Calculated properties

Ge3S2Se2Sn in Pm, no. 6, uniaxial [010] strain of +2.4% | GW (G₀W₀@PBE) | calculated E_gap 1.1 eV
rock-salt HfN, (001) plane strained biaxially by +2.25%, remaining dimensions unchanged | revPBE | calculated E_gap 0.0 eV; vs experiment: unstrained HfN (Fm-3m): band gap 0 eV (a metal, no gap)
Al2I2P2Zn in C2, no. 5, +1% (001) biaxial strain | HSE06@PBE | calculated E_gap 1.7 eV
Cd4As2S in P3m1 | HSE06 | calculated E_gap 0.0 eV
Al4TeSeS2 in P3m1, at 6 GPa | GW (G₀W₀@PBE) | calculated E_gap 0.8 eV
cubic SrHfO3 in Pm-3m, at 4.5 GPa | HSE06 | calculated E_gap 5.4 eV; vs experiment: SrHfO3 (cubic perovskite, Pm-3m) at ambient pressure: band gap 6.1 eV
lanthanum iron aluminum oxide (La2FeAlO6) in Fm-3m, no. 225 | HSE06 (remark: doubtful: the step to a band edge, which was taken from another method's bands, may not hold here) | calculated E_gap 0.2 eV
GeSn5 in P3m1, no. 156, uniaxial [0001] strain of -1.5% | LAK | calculated E_gap 0.0 eV
tantalum tungsten oxide (TaWO4) in P-6m2, no. 187 | rVV10 | calculated E_gap 0.0 eV
potassium scandium hafnium oxide (KScHf2O6) in C2/m, no. 12 | PBE | calculated E_gap 4.1 eV
scandium aluminum nitride (ScAlN2) in P3m1, no. 156 | GW (G₀W₀@PBE) | calculated E_gap 4.1 eV
CdHg2Te3 in C2 | PBE0@PBE | calculated E_gap 1.4 eV